Sr3B6O11F2 (P21): theory against experiment

### Volume
| source | value | notes |
|---|---|---|
| DFT-r2SCAN | 11.02 Å³/atom | calculated |
| expt. | 11.08 Å³/atom | 293 K, diffraction |